[r2SCAN] PdVTiSb3 (R3c, no. 161): heat of formation = -0.3 eV/atom
[PBE] GaLi3 (R-3m, no. 166): heat of formation = -0.2 eV/atom
[rev-vdW-DF2] KAu (R-3m): heat of formation = -0.3 eV/atom
[r2SCAN] FeCuSeS (I-4m2, no. 119): heat of formation = -0.4 eV/atom
[PBE] Ga3MnAs4 (I-42m, no. 121): heat of formation = -0.2 eV/atom
[r2SCAN+D4] IrTeBr (F-43m): heat of formation = -0.3 eV/atom
[r2SCAN0] LiPF6 (Fm-3m, no. 225): heat of formation = -3.1 eV/atom; vs experiment: LiPF6 (R-3): formation enthalpy = -2296 kJ/mol (298.15 K)
[r2SCAN] Ti3CuS6 (P-3m1, no. 164): heat of formation = -1.3 eV/atom
[HSE06] PdNa2Te2 (Immm, no. 71): heat of formation = -0.8 eV/atom
[LDA] Pt4SrRb (Cmmm, no. 65): heat of formation = -0.4 eV/atom
[r2SCAN+D4] AsHF6 (Cm, no. 8): heat of formation = -2.1 eV/atom
[PBE] K3GaF6 (Fm-3m): heat of formation = -2.8 eV/atom
[r2SCAN] Ba3Au2H8 (I4/mmm): heat of formation = -0.4 eV/atom
[r2SCAN+U] V2Sr7O11 (I4/mmm, no. 139): heat of formation = -3.0 eV/atom
[r2SCANh] AgLi5S3 (Imm2, no. 44): heat of formation = -1.3 eV/atom
[r2SCAN+U+rVV10] FeKO2 (Pna2_1, no. 33): heat of formation = -1.8 eV/atom; vs experiment: FeKO2 (Pbca): formation enthalpy = -691 kJ/mol (298 K, thermochemical tables)
[r2SCAN] ScTaAl4 (F-43m): heat of formation = -0.4 eV/atom
[r2SCAN+U] WBi2O6 (Aea2, no. 41): heat of formation = -1.8 eV/atom; vs experiment: WBi2O6 (Pca21): formation enthalpy = -1441 kJ/mol (oxide-melt solution calorimetry)
[r2SCAN] Al7Ni3Yb6O24 (I-43d, no. 220): heat of formation = -2.9 eV/atom
[r2SCAN+U] KLiMn2O5 (P1): heat of formation = -2.0 eV/atom
[r2SCAN] IrCu2O3 (C2/m, no. 12): heat of formation = -0.6 eV/atom
[HSEsol] NaRb2As7 (R3, no. 146): heat of formation = -0.3 eV/atom
[r2SCAN+U+rVV10] NiCuBr4 (P2_1, no. 4): heat of formation = -0.5 eV/atom
[r2SCAN] LaYAl2 (P21/m): heat of formation = -0.4 eV/atom